{"compound": "monoclinic NaCuCO3", "space_group": "P2_1/m", "method": "r2SCAN+rVV10", "magnetization M [μ_B/atom]": 0.0}
{"compound": "orthorhombic BiMgO3F", "space_group": "Amm2", "method": "DFT (r2SCAN)", "calculated band gap E_g [eV]": 0.5}
{"compound": "hexagonal CaIn2N2", "space_group": "P6_3/mmc", "method": "DFT (r2SCAN)", "formation energy from the elements [eV/atom]": -0.6}
{"compound": "orthorhombic RbTlCl", "space_group": "Cmcm", "method": "r2SCAN+rVV10", "formation energy from the elements [eV/atom]": -1.4}
{"compound": "orthorhombic CaMgAg", "space_group": "Pnma", "method": "DFT (r2SCAN)", "photon-energy span of the hyperbolic band [eV]": 0.00, "C*_ab": 2, "CIE 1976 lightness (L*)": 92, "redness (a*)": 0.00, "yellowness (b*)": 2, "lowest principal plasma energy [eV]": 4.36}
{"compound": "rhombohedral Ba2La2N3Br", "space_group": "R-3m", "method": "r2SCAN+rVV10", "remark": "without LO-TO splitting", "highest phonon wavenumber at q = 0 (without LO–TO splitting) [cm^-1]": 461}
{"compound": "L12 La3In", "method": "linear response in PBEsol", "electron-phonon coupling constant λ": 1.90, "expt.": "electron–phonon coupling constant = 1.13 (single crystal, by McMillan's formula, McMillan equation)"}
{"compound": "BiSI", "space_group": "P3m1", "method": "G₀W₀@r2SCAN (with r2SCAN's spin-orbit coupling added)", "calculated min. direct gap (G0W0, incl. SOC) [eV]": 1.55, "calculated minimum direct gap minus fundamental gap from G0W0 with spin-orbit coupling [eV]": 0.11}
{"compound": "fergusonite neodymium niobate", "method": "DFT (r2SCAN)", "remark": "4f levels left out", "calculated band gap E_g [eV]": 4.2}
{"compound": "Li2CaGe", "space_group": "Fm-3m", "method": "DFT (r2SCAN)", "formation energy from the elements [eV/atom]": -0.5}
{"compound": "Li5BiSe4", "space_group": "Immm", "method": "r2SCAN+rVV10", "calculated band gap E_g [eV]": 1.7}
{"compound": "orthorhombic Cr2Fe3B4", "space_group": "Immm", "method": "a learned potential, quasi-harmonic to first order, on a structure that the potential relaxed and DFT didn't", "MLIP-predicted CLTE at T = 300 K, averaged over the three axes [10⁻⁶/K]": 5.9, "mean linear thermal expansion coefficient from 300 to 1000 K predicted by a machine-learning potential [10⁻⁶/K]": 7.4, "thermodynamic Grüneisen parameter at 300 K computed with a machine-learned interatomic potential": 1.08, "constant-volume temperature derivative of pressure at 300 K from a machine-learned force field [MPa/K]": 3.65, "a-axis CTE at 300 K (MLIP) [10⁻⁶/K]": 5.3, "b-axis CTE at 300 K (ML potential) [10⁻⁶/K]": 8.5}